First-principles data

Formula; Space group; Case; Theory; Remark; Result; experimental value
Al₂O₃; R3m; -; DFT-HSE06; -; "computed largest energy gap near the Fermi level 6.062 eV; computed E_LUMO − E_HOMO 6.062 eV"; Al2O3 (phase not stated): band gap 8.7 eV
BiSbSe₃; -; atomically thin sheet, at an in-plane biaxial strain of +1.5%; DFT-HSE06; -; "computed largest energy gap near the Fermi level 1.060 eV; computed E_LUMO − E_HOMO 1.060 eV"; -
GaAl₄N₅; C2/m; neutral N interstitial, supercell of 30 atoms; PBE0; -; "computed largest energy gap near the Fermi level 2.888 eV; computed E_LUMO − E_HOMO 2.007 eV; total spin moment per cell 0.996 μB; maximum site-projected spin moment 0.247 μB"; -
SnSSe; P3m1; P substituting for Se (site 2 of 3), 1 in 12; PBEsol0; doubtful; "computed largest energy gap near the Fermi level 0.645 eV; total spin moment per cell 1 μB"; SnSSe (alloy, P-3m1): band gap 1.59 eV (nanostructure, diffuse reflectance)
monoclinic ZrO2; P21/c; N substituting for O (4-fold site), 12.5% N; HSE06@PBE; -; "computed largest energy gap near the Fermi level 2.748 eV; computed E_LUMO − E_HOMO 1.550 eV; total spin moment per cell 1 μB; maximum site-projected spin moment 0.240 μB"; undoped ZrO2 (P21/c): band gap 5.5 eV
In₃GaP₄; P-43m; neutral In antisite on the Ga site, supercell of 32 atoms; HSE06@PBE; -; "computed largest energy gap near the Fermi level 1.323 eV; computed E_LUMO − E_HOMO 1.323 eV"; In0.75Ga0.25P (P63mc): band gap 1.6 eV (nanostructure, 10 K, photoluminescence assigned to band-to-band emission)
4H-SiC; -; substitutional Sb on the Si site (site 1 of 2), on 1 of 16 sublattice sites; DFT-r2SCAN; -; "computed largest energy gap near the Fermi level 2.516 eV; computed E_LUMO − E_HOMO 0.000 eV"; undoped SiC (4H, P63mc): band gap 3.3 eV (approximate)
KReO₄; C2/c; -; PBE0@PBE; -; "computed largest energy gap near the Fermi level 6.371 eV; computed E_LUMO − E_HOMO 6.371 eV"; -
Mg₃Zn₂O₅; R-3m; -; DFT-r2SCAN; -; "computed largest energy gap near the Fermi level 3.640 eV; computed E_LUMO − E_HOMO 3.640 eV"; -
alpha-RbC₂N₃; -; -; DFT-PBEsol; -; "computed largest energy gap near the Fermi level 4.571 eV; computed E_LUMO − E_HOMO 4.571 eV"; -
coesite (SiO₂); -; neutral O vacancy defect (site 5 of 5), supercell of 24 atoms; HSE06@PBE; -; "computed largest energy gap near the Fermi level 7.064 eV; computed E_LUMO − E_HOMO 7.064 eV"; undoped SiO2 (amorphous, fused silica): band gap 8.9 eV
Mg₃Zn₃Se₅O; R3; neutral Zn vacancy defect (site 2 of 3), supercell of 24 atoms; HSEsol; doubtful: the moment doesn't fit the electron count, so bands are partly filled on this k-mesh; "computed largest energy gap near the Fermi level 2.119 eV; computed E_LUMO − E_HOMO 0.000 eV; total spin moment per cell 0.750 μB; maximum site-projected spin moment 0.108 μB"; -